* Sr$_2$CrSbO$_6$ (space group C2/m, #12), spin-parallel state: DFT-PBEsol highest spin moment of any atom 2.712 μ_B [observed: Sr2CrSbO6 (P-1): ordered moment = 2.368 μB (for Cr, 2 K, neutron powder diffraction)]
* Si$_5$Ge$_6$C (space group P3m1, #156): PET-OMAD-S (machine-learned potential) formation energy per atom 0.21 eV per atom
* YCo$_2$Ge$_2$ (space group I4/mmm, #139): DFT-HSE06 calculated bandgap energy 0.00 eV
* TiMoSe$_4$ (space group P2/m, #10): rev-vdW-DF2 average distance from the Mo site to its 6 nearest neighbors 2.559 angstrom
* ordered In$_{0.625}$Ga$_{0.375}$Bi (space group C2/m, #12): optPBE-vdW (remark: doubtful) N(E) within ~0.4 eV of E$_F$ 0.620 states/eV per atom
* chalcopyrite ZnSiAs$_2$ (space group I$\bar{4}$2d, #122), (110) in-plane biaxial strain of -3.6%, no out-of-plane cell relaxation: evGW0@r²SCAN calculated bandgap energy 1.39 eV [observed: unstrained ZnSiAs2 (I-42d): band gap = 1.7 eV]
* LiAg$_2$PSe$_4$ (space group I$\bar{4}$, #82): DFT-PBEsol cell volume per atom 23.5 Å³/atom
* Nb$_3$GaN (space group Cmcm, #63): DFT-PBEsol N(E) within ~0.2 eV of E$_F$ 0.497 states/eV per atom
* AuGaS$_2$ (space group I$\bar{4}$2d, #122), lattice fixed to that of AgGaS$_2$: DFT-HSE06 nearest-neighbor distance averaged over all atoms 2.368 angstrom, average distance from the Au site to its 4 nearest neighbors 2.544 angstrom
* ordered MnIn$_{0.5}$Al$_{0.5}$ (space group P4/mmm, #123): DFT-r2SCAN (remark: doubtful: the cells may differ in a second way, such as a distortion that only some of them made, so their differences needn't come from the stated change) highest spin moment of any atom 3.525 μ_B
* UPtGa5 (space group P4/mmm): DFT-PBEsol (remark: not the ground state) cell volume per atom 17.7 Å³/atom
* Hf$_4$Ru$_5$Zn (space group P4/mmm, #123), 10 GPa: PET-MAD-S 1.6 (machine-learned potential) cell volume per atom 15.4 Å³/atom